formula & space group & system & observed & theory & calculated band gap [eV] \\
\hline
monoclinic CsH2PO4 & P21/m & -1.5% strain applied along the [001] axis & - & DFT-HSE06 & 7.1 \\
WGe2 & I4/mmm & +3% shear strain between [100] and [001] & - & DFT-PBEsol & 0.0 \\
CuPt-type InGaP2 & - & - & band gap = 1.85 eV (CuPt-ordered, 298 K, ordered alloy, smallest gap observed) & PBE0 & 2.3 \\
C5Si & P3m1 & -1.5% (0001) biaxial strain & - & GW (G₀W₀@PBE) & 1.7 \\
GeSiC2 & P-6m2 & +0.75% (0001) biaxial strain & - & PBEsol+D3(BJ) & 1.2 \\
FeAs2 & Pnnm & - & band gap = 0.2 eV (marcasite) & GW (G₀W₀@PBE) & 0.5 \\
GeSi6C7 & R3m & - & - & HSE06+D3(BJ) & 2.6 \\
luzonite-type In3GaAs4 & P-43m & +1.5% (001) biaxial strain & unstrained In0.75Ga0.25As (alloy, F-43m): band gap = 0.57 eV (12 K, band-to-band photoluminescence peak) & PBE+D3 & 0.0 \\
rock-salt NaCl & Fm-3m & - & band gap = 8.5 eV (NaCl structure, approximate value) & GW (G₀W₀@PBE) & 8.0 \\
wurtzite AlP & - & -2% strain applied along the [1-100] axis & unstrained AlP (F-43m): band gap = 2.45 eV (300 K, indirect) & GW (G₀W₀@PBE) & 2.5 \\
Ge2HfN4 & Pm & - & - & HSE06@PBE & 2.8 \\
IrCoSi2 & P21 & +2% strain applied along the [100] axis & - & DFT-PBE & 0.0 \\